DFT results

Calculations on tin carbide (SnC) in P63mc (+0.8% uniaxial strain along [11-20]) with LDA yield a volume of 15.9 Å³ per atom. With SCAN0, we obtain for ZrSeS in P-4m2 a computed band gap of 1.59 eV. In experiments on ZrSeS (alloy, P-3m1), the band gap is 1.32 eV (optical absorption). With PBEsol, we obtain for C15 ScNi2 a volume of 13.2 Å³ per atom. In the lab, it shows a volume of 13.72 Å³/atom (diffraction). Calculations on Hf3Ti3Ni4Zn2 in I4mm (I4mm order with 78% unlike pairs) with r2SCAN yield a volume of 15.2 Å³ per atom.